Simulation summary

When F2Hg (Fm-3m) is measured, the volume is 14.17 Å³/atom (diffraction). r2SCAN meta-GGA predicts that F2Hg [P63/mmc] has a volume of 12.7 A^3/atom.

Experiment gives I3Si (R-3) a volume of 40.90 Å³/atom (173 K, diffraction). r2SCAN+D4 predicts that I3Si [R-3] has a volume of 42.4 A^3/atom.

In experiments on BeLiP (P4/nmm), the volume is 13.15 Å³/atom (diffraction). r2SCAN+rVV10 predicts that BeLiP [P4/nmm] has a volume of 12.9 A^3/atom.

r2SCAN+U predicts that BaCo2KO5 [Cm] has a volume of 15.8 A^3/atom.

r2SCAN meta-GGA predicts that C3RuTa4 [P3m1] has a volume of 12.4 A^3/atom.

r2SCAN+rVV10 gives In7NbS2 [P-6m2] a volume of 23.8 A^3/atom.

r2SCAN+rVV10 gives CdXe2Br2 [P-3m1] a volume of 38.3 A^3/atom.

HSE06 hybrid DFT predicts that KLuNb2O7 [I-4m2] has a volume of 13.5 A^3/atom.

When CdCu2S4Si (Pmn21) is measured, the volume is 19.24 Å³/atom (diffraction). r2SCAN meta-GGA gives CdCu2S4Si [Pmn21] a volume of 19.1 A^3/atom.

When Na2O3Se (P21/c) is measured, the volume is 14.03 Å³/atom (293 K, diffraction). DFT (PBE) gives Na2O3Se [P63] a volume of 14.6 A^3/atom.

DFT (PBE) gives PrCo4B4 [P42/n] a volume of 10.6 A^3/atom.

r2SCAN+rVV10 gives BiInO4Tl2 [P2/c] a volume of 16.8 A^3/atom.